DFT results

According to LDA, SnGeSSe (space group Pmc2_1, no. 26) has a hole mass (harmonic mean over directions) of 0.450 m_e. At the r²SCAN level, ZrTaC2 (space group P4/mmm, no. 123) shows an elastic Debye temperature of 649.9 K. According to MACE-MPA-0 (machine-learned potential), half-Heusler ScAuSn (space group F-43m) has a volume of 23.2 Å³/atom. Measurements on it find a volume of 22.04 Å³/atom (diffraction). At the MACE-MPA-0 (machine-learned potential) level, Co2PBr (space group P-6m2) (-0.5% biaxial strain in the (0001) plane) (remark: without LO-TO splitting) shows a highest zone-center phonon frequency of 271 cm-1. According to SevenNet-l3i5+D3(BJ) (machine-learned potential), In2AlSb3 (space group P3m1, no. 156) has an elastic constant C44 of 11.32 GPa, a Poisson's ratio (Hill average) of 0.365, a Vickers hardness (empirical estimate) of 1.991 GPa, a longitudinal speed of sound in a polycrystal of 3.443 km/s, a transverse speed of sound in a polycrystal of 1.589 km/s and an elastic Debye temperature of 166.2 K. At the GGA-PBE level, NiAgSn2Al2 (space group P-6m2, no. 187) shows a formation energy of 0.07 eV/atom. At the GGA-PBE level, Sr2TiRuO6 (space group I4/m) (-1.2% biaxial strain in the (100) plane) shows a volume of 12.1 Å³/atom. At the HSE06 level, HfTiZr2O8 (space group P-42m, no. 111) (+3% uniaxial strain along [001], other dimensions held) shows a calculated band gap of 4.96 eV. According to r²SCAN, BAlN2 (space group P3m1, no. 156) has a hole mass (harmonic mean over directions) of 0.789 m_e. At the r²SCAN level, Mn2Ir4HgGe (space group R-3m, no. 166) (+3% biaxial strain in the (0001) plane, other dimensions held) shows a net magnetic moment of 1.07 μB/atom. According to LDA, tsumoite (bismuth monotelluride) has a volume of 33.2 Å³/atom. In experiments on it, the volume is 33.89 Å³/atom (diffraction). At the PET-OMAD-S (machine-learned potential) level, MgCdIn4Te8 (space group F-43m, no. 216) shows a lowest optical phonon at the zone centre (negative if imaginary) of 25.86 cm⁻¹. At the PET-OMat-S (machine-learned potential) level, Na2Be3S4 (space group P-6m2, no. 187) shows a shear modulus (Hill average) of 18.94 GPa, a Young's modulus (Hill average) of 48.57 GPa, an elastic constant C11 of 118.6 GPa, an elastic constant C12 of 39.17 GPa, an elastic constant C13 of 7.96 GPa and an elastic constant C33 of 42.31 GPa. According to GGA-PBE, ZnZr2 (space group I4/mmm) has a density of states within about 0.2 eV of the Fermi level of 1.097 states/eV per atom. According to PET-OMAD-S (machine-learned potential), Pt2Pb7Sn (space group Cm) (+1% biaxial strain in the (001) plane) has a volume of 26.7 Å³/atom. At the vdW-DF level, PdPtNi2 (space group P4mm, no. 99) (on the lattice of CoPtNi2) shows a net magnetic moment of 0.42 μB/atom.